DFT results

At the optB88-vdW level, MoWCoNi2Si4 [Cm] shows a calculated electronic band gap of 0.00 eV. At the DD-RSH-CAM level, Al$_{3}$InP$_{4}$ [Pmm2, no. 25] shows a calculated electronic band gap of 2.22 eV. According to N12, the (10$\bar{1}$0) Au$_{2}$CuNi$_{3}$Sn$_{6}$ surface [P$\bar{3}$1m, no. 162] (12.2 Å thick film) has a calculated electronic band gap of 0.00 eV. According to HSE, In$_{2}$Pd$_{4}$Ti$_{3}$ [P$\bar{3}$m1, no. 164] has a calculated electronic band gap of 0.00 eV. According to GGA-PBEsol, the (11$\bar{2}$0) CoCuGe$_{2}$Hf$_{2}$ surface [P3m1, no. 156] (6.1 Å thick film) has a calculated electronic band gap of 0.00 eV. At the HSE level, the (010) CsF$_{6}$LaRb$_{2}$ surface [C2/m, no. 12] (10.5 Å thick film) shows a calculated electronic band gap of 6.70 eV. According to HSE, LaO$_{2}$ [Immm, no. 71] has a calculated electronic band gap of 4.50 eV. According to GGA-PBEsol, Ag$_{2}$BiPSr$_{2}$ [P3m1, no. 156] has a calculated electronic band gap of 0.00 eV. According to r²SCAN, the (11$\bar{2}$0) Br$_{6}$Hg$_{2}$KNa surface [R$\bar{3}$, no. 148] (10.7 Å thick film) has a calculated electronic band gap of 2.97 eV. At the optB88-vdW level, the (100) CdHg$_{2}$S$_{3}$ surface [I$\bar{4}$m2, no. 119] (6.2 Å thick film) shows a calculated electronic band gap of 1.09 eV. According to HSEsol, the (10$\bar{1}$0) In$_{5}$Sn surface [R32, no. 155] (8.2 Å thick film) has a calculated electronic band gap of 0.00 eV. At the TASK level, Br$_{2}$Cl$_{2}$Mo [C2/m, no. 12] shows a calculated electronic band gap of 0.00 eV. According to BEEF-vdW, YRu4Sn6 [I-42m] has a calculated electronic band gap of 0.00 eV. According to GGA-PBEsol, the (100) CaGa$_{3}$Ir surface [I4mm, no. 107] (4.2 Å thick film) has a calculated electronic band gap of 0.00 eV. At the HSE level, NPSr$_{2}$Zn [P2$_{1}$/m, no. 11] shows a calculated electronic band gap of 1.67 eV. According to vdW-DF2, the (110) surface of Fe2CoNi [Pmmm] (4.0 Å film) has a calculated electronic band gap of 0.00 eV. At the r²SCAN level, the (001) AuCsSSe$_{2}$ surface [C2/c, no. 15] (3.5 Å thick film) shows a calculated electronic band gap of 2.28 eV. At the HSE03+SOC level, the (100) surface of BiInSe3 [Pnma] (9.8 Å film) shows a calculated electronic band gap of 1.26 eV. When BiInSe3 (alloy, R-3m) is measured, the band gap is 0.85 eV (film, optical). At the HSE level, the (001) Hf$_{6}$MnZn$_{5}$ surface [Immm, no. 71] (6.8 Å thick film) shows a calculated electronic band gap of 0.00 eV. According to PBEsol+U+SOC, Ag$_{2}$Cr$_{2}$S$_{6}$Sb [C2/m, no. 12] (remark: doubtful: the gap is so narrow that the bands may be crossed or inverted) has a calculated electronic band gap of 0.10 eV. According to GGA-PBEsol, Au$_{2}$HfN$_{2}$Zr$_{5}$ [I4/mmm, no. 139] has a calculated electronic band gap of 0.00 eV. At the r²SCAN level, the (100) surface of Ba3Al4 [Immm] (11.4 Å film) shows a calculated electronic band gap of 0.00 eV. According to vdW-DF-cx, the (101) In$_{2}$Ni$_{4}$Sr surface [I4/mcm, no. 140] (8.3 Å thick film) has a calculated electronic band gap of 0.00 eV. According to HSE, the (11-20) surface of YTlGeBr6 [P312] (10.8 Å film) has a calculated electronic band gap of 4.10 eV. At the r²SCAN level, the (001) U2RuC2 surface [I4/mmm] (t_film = 12.3 Å) shows a calculated electronic band gap of 0.00 eV. At the HSE level, CoHfScZn [P4mm, no. 99] shows a calculated electronic band gap of 0.00 eV. According to r²SCAN, Al$_{2}$PSb [R$\bar{3}$m, no. 166] has a calculated electronic band gap of 0.00 eV. According to HSE12s, CuPt$_{4}$Sn [C2/m, no. 12] has a calculated electronic band gap of 0.00 eV. According to r2SCAN0, AlAs$_{3}$GaIn$_{2}$P [Cm, no. 8] has a calculated electronic band gap of 1.96 eV. According to r2SCAN+rVV10, Ca2HfThBr12 [Pmm2] has a calculated electronic band gap of 1.58 eV. According to r2SCAN+rVV10, the (110) BC$_{3}$Sc$_{3}$ surface [P4/mmm, no. 123] (7.0 Å thick film) has a calculated electronic band gap of 0.00 eV. At the LDA level, the (100) CaO$_{2}$Y$_{2}$ surface [I4/mmm, no. 139] (7.8 Å thick film) shows a calculated electronic band gap of 0.00 eV.